According to DFT-r2SCAN, molybdenum tribromide (Pm-3m) (remark: not the ground state; doubtful: the run may have ended in a false, metastable or unconverged electronic or spin state) has a volume per atom of 32.9 A^3/atom. Experimentally, MoBr3 (Pmmn) has a volume of 28.53 Å³/atom (diffraction).

At the DFT-HSE06 level, NiSiS (Pca2_1) shows a volume per atom of 13.7 A^3/atom.

According to DFT-PBEsol, Na2MoOCl5 (I4mm) has a volume per atom of 25.2 A^3/atom.

At the DFT-PBEsol level, BaSr2Ag3O6 (C2/m) shows a volume per atom of 15.1 A^3/atom.

According to DFT-PBEsol, HfNbSiGe (P21/m) has a volume per atom of 16.5 A^3/atom.

According to DFT-PBEsol, In3GaN4 (R-3m) has a volume per atom of 11.8 A^3/atom.

According to DFT-PBEsol, Ge4SOTe2 (Fmm2) has a volume per atom of 25.3 A^3/atom.

According to r2SCAN+SOC, SrRh2S6 (P-31m) has a volume per atom of 20.0 A^3/atom.